DFT results

formula  space group  system  method  remark  volume [Å³/atom]  experiment
C6H20Cl2N2O10  C2/c  -  PET-OMat-S+D3(BJ) (machine-learned potential)  -  8.5  volume 8.63 Å³/atom (150 K, diffraction)
SrAl₂HfO₆  P-6m2  -  DFT-r2SCAN  -  13.1  -
Al₄P₂AsSb  P3m1  -  GFN1-xTB (tight binding)  -  22.3  -
TiIrO₃  R3c  -  DFT-r2SCAN  -  10.8  -
Ba2Pt3CuSn4  P-4m2  at 1 GPa  PET-OMat-S (machine-learned potential)  -  24.4  -
LaCoO3  R-3c  +1% biaxial strain in the (0001) plane  MS2  -  11.1  unstrained LaCoO3 (Pm-3m): volume 11.15 Å³/atom (diffraction)
ZrPt2SSe5  P3m1  -  rev-vdW-DF2  -  22.0  -
Al₅Ga₂P₆As  R3m  at 4 GPa  DFT-PBEsol  -  19.8  -
ScMnFe₂C  P4/mmm  -  PET-OMat-S (machine-learned potential)  -  11.5  -
RuAl₃  P6₃/mmc  -  HSE03  -  15.1  -
Y4CuAg2In  R-3m  -  PET-MAD-S 1.6 (machine-learned potential)  -  23.8  -
Rb₃NbTe₄  I-43m  -  BEEF-vdW  -  45.5  -
In₄NP₂As  Pm  -1% biaxial strain in the (100) plane  SG4  -  22.7  -
YPd₄Cu₂Si  R-3m  +0.75% biaxial strain in the (0001) plane  DFT-HSE06  -  15.4  -
MgCd₂ZnSe₄  P-42m  -  DFT (LDA)  -  25.1  -
Hf₂PtGe  P2₁/m  -  DFT-r2SCAN  -  18.9  -
Ni₅BiIn₉  P31m  -  r2SCAN+rVV10  -  19.6  -
CoCuAl₂  P4/mmm  -  PET-OMat-S (machine-learned potential)  -  12.4  -
NbAu₂Co  P4/mmm  -  DFT-HSE06  doubtful: the cell isn't fully relaxed  16.7  -
Mg₃Y₄Co₂  P2/m  +0.75% uniaxial strain along [100]  DFT-PBEsol  -  23.1  -
CuGePSe  R3m  -  DFT-r2SCAN  -  20.3  -
Sn3GeSi8  Cm  -  DFT (LDA)  -  24.3  -
BaLaTi2O6  P4/mmm  -  MACE-MPA-0 (machine-learned potential)  -  12.8  -
GaB3NP3  Pm  -  DFT-r2SCAN  -  12.0  -
alpha-tungsten(VI) oxide  P4/ncc  -  DFT-PBEsol  doubtful: the cell's symmetry or starting geometry may have kept it from a lower structure  13.9  volume 13.74 Å³/atom (diffraction)
Cu₂SiSe₃  Cc  +4.5% biaxial strain in the (100) plane  DFT-r2SCAN  -  22.0  -
Fr₂NaLiSe₂  P-4m2  +1.5% uniaxial strain along [100]  DFT-PBEsol  -  31.8  -
Mg₂Ge₃ZnS₆  P2/m  -  DFT-r2SCAN  -  18.3  -
tristrontium aluminate  I4/mmm  +1.2% biaxial strain in the (100) plane  DFT-r2SCAN  -  13.1  -
V3Ag  Pm-3m  at 2.5 GPa  r2SCAN+rVV10  -  14.0  -
Cs₄Ca₂Cl₄IBr₃  Amm2  +0.5% uniaxial strain along [010]  DFT-HSE06  -  39.6  -
NiZn2O4  Imma  -  SevenNet-0 (machine-learned potential)  -  10.6  -